Simulation summary

hexagonal ordered MnSe₀.₅Te₀.₅ [P6̄m2, #187] was studied in SevenNet-l3i5 (machine-learned potential) (remark: without LO-TO splitting), where its maximum zone-center phonon frequency (no LO-TO splitting) equals 165 cm⁻¹.

orthorhombic ZrSi [Cmmm, #65] was studied in PBE+D2 (remark: doubtful: it relaxed to a cell whose proportions differ from the given one's by over 8%), where its average DOS within approximately ±0.2 eV of the Fermi level equals 0.431 states/eV per atom and its ΔE (vs. Pnma phase) equals 430.3 meV per atom.

rhombohedral BiTiO₃ [R3̄c, #167] was studied in DFT (r2SCAN), where its volume equals 12.0 Å³ per atom.

A two-dimensional crystal of Hf₂ZrS₆ (+2% biaxial strain in its plane) was studied in rev-vdW-DF2, where its hole conductivity effective mass (directional harmonic mean) equals 0.264 m0.

Within TPSS, orthorhombic AuInClBr [Amm2, #38] (remark: doubtful: it includes the strain energy of another functional's geometry) is found to have an enthalpy of formation of -0.38 eV atom⁻¹.

Ge4SSe3 [Pm] (at 6 GPa) was studied in hybrid DFT (HSE06), where its theoretical direct band gap equals 1.238 eV.

Within DFT-PBE, tetragonal Fe₂Co₃Pt₃ [P4̄m2, #115] (-1.2% uniaxial strain along [001]) is found to have a total magnetic moment per atom of 1.49 μB/atom.

Within DFT (r2SCAN), rhombohedral AuAlO₂ [R3̄m, #166] (at 1.5 GPa) (remark: doubtful) is found to have an average DOS within approximately ±0.2 eV of the Fermi level of 0.030 states/eV per atom.

CdPbSTe [P3m1] was studied in DFT (r2SCAN), where its hole conductivity effective mass (directional harmonic mean) equals 0.424 m0.

monoclinic CaMn₅O₈ [C2, #5] was studied in PBE+U, where its total magnetic moment per atom equals 0.36 μB/atom.

Within rVV10, trigonal Si₄C₃Ge [P3m1, #156] is found to have an enthalpy of formation of 0.05 eV atom⁻¹.

hexagonal CsBa₂PBr₂ [P6̄m2, #187] was studied in DFT (LDA), where its volume equals 36.7 Å³ per atom.

cubic Laves phase YIr₂ was studied in DFT-PBE, where its lowest optical-branch frequency at the BZ center (negative for an imaginary mode) equals 56.24 cm⁻¹.

Within hybrid DFT (HSE06), CdZnO2 [P4mm] is found to have a theoretical bandgap energy of 0.00 eV.

Within DFT-PBE, orthorhombic TiZr₂TaSi₄ [Pmmm, #47] is found to have a theoretical bandgap energy of 0.00 eV.

Within DFT (LDA), SnSiGe2 [Pmm2] (remark: doubtful: it includes the strain energy of another functional's geometry) is found to have an enthalpy of formation of 0.08 eV atom⁻¹.

cubic ordered BaZr₀.₅Ti₀.₅O₃ [Fm3̄m, #225] was studied in SevenNet-l3i5 (machine-learned potential), where its speed of sound (longitudinal, polycrystalline) equals 6.829 km/s, its polycrystalline transverse sound velocity equals 3.913 km/s and its Debye temperature from elastic wave velocities equals 534.4 K.

tetragonal Sr₂TiCoO₆ [P4/mmm, #123] (+4.5% uniaxial strain along [001], other dimensions held) was studied in DFT-PBEsol (remark: doubtful), where its energy difference ΔE with respect to the unstrained lattice equals 16.67 meV per atom.

Within DFT-PBE, trigonal YGaO₃ [P3m1, #156] is found to have a hole conductivity effective mass (directional harmonic mean) of 1.462 m0, a modulus of rigidity (Hill average) of 42.19 GPa, a Hill Young's modulus EH of 105.4 GPa, an elastic stiffness constant C11 of 233.1 GPa and an elastic stiffness constant C12 of 90.14 GPa.

Within DFT (LDA), NaNbO3 [Amm2] is found to have a theoretical bandgap energy of 2.00 eV. Experiment gives NaNbO3 (perovskite, Pbcm) a band gap of 3.3 eV.

Within DFT (r2SCAN), tetragonal SnH [P4₂/mmc, #131] (remark: doubtful: it relaxed to a cell whose proportions differ from the given one's by over 8%) is found to have an average DOS within approximately ±0.2 eV of the Fermi level of 0.304 states/eV per atom and a mean Fermi speed of 11.04 10⁵ m/s.

Within CHGNet 0.3.0 (machine-learned potential), orthorhombic MoWO₅ [Amm2, #38] is found to have a volume of 14.2 Å³ per atom.

Within DFT (LDA), rhombohedral perovskite KNbO₃ (at 2 GPa) is found to have a theoretical direct band gap of 2.895 eV.

fluorite-type LuH₂ [Fm3̄m, #225] was studied in DFT (r2SCAN) (remark: without LO-TO splitting), where its maximum zone-center phonon frequency (no LO-TO splitting) equals 1226 cm⁻¹. When it is measured, the highest zone-centre phonon is 1200 cm⁻¹ (powder, Raman spectroscopy).

Within DFT-PBE, tetragonal ordered Hf₀.₅Ti₀.₅N [P4/mmm, #123] is found to have an average DOS within approximately ±0.2 eV of the Fermi level of 0.404 states/eV per atom and a mean Fermi speed of 7.418 10⁵ m/s.

GeC2O6 [C222] was studied in MACE-MPA-0 (machine-learned potential), where its enthalpy of formation equals -1.07 eV atom⁻¹.

rock-salt LiI was studied in DFT (r2SCAN) (remark: without LO-TO splitting), where its maximum zone-center phonon frequency (no LO-TO splitting) equals 133 cm⁻¹. Experiment gives LiI (Fm-3m) a highest zone-centre phonon of 144 cm⁻¹ (film, far-infrared transmission).

Within DFT (LDA), monoclinic Ta₃WC₄ [C2/m, #12] (C2/m order with 46% unlike pairs) is found to have an average DOS within approximately ±0.4 eV of the Fermi level of 0.293 states/eV per atom and an energy relative to the C2/m ordering with 42% unlike pairs of -0.508 meV per atom.

Within DFT-PBE, trigonal TaSi₅C₆ [P3m1, #156] is found to have an enthalpy of formation of -0.13 eV atom⁻¹.

Within optB86b-vdW, L12 ScGa3 [Pm-3m] is found to have a modulus of rigidity (Hill average) of 39.26 GPa, a Hill Young's modulus EH of 100.7 GPa, an elastic stiffness constant C11 of 135.9 GPa, an elastic stiffness constant C12 of 48.02 GPa, an elastic stiffness constant C44 of 36.41 GPa and a polycrystalline Poisson's ratio ν (Hill average) of 0.283.

Within rev-vdW-DF2, rhombohedral CdP₂SnS₆ [R3̄, #148] (R-3 order with 0% unlike pairs) is found to have a volume of 23.0 Å³ per atom.

Within DFT-PBE, monoclinic Fe₂CoNi [Cm, #8] (at 10 GPa) is found to have a total magnetic moment per atom of 1.81 μB/atom.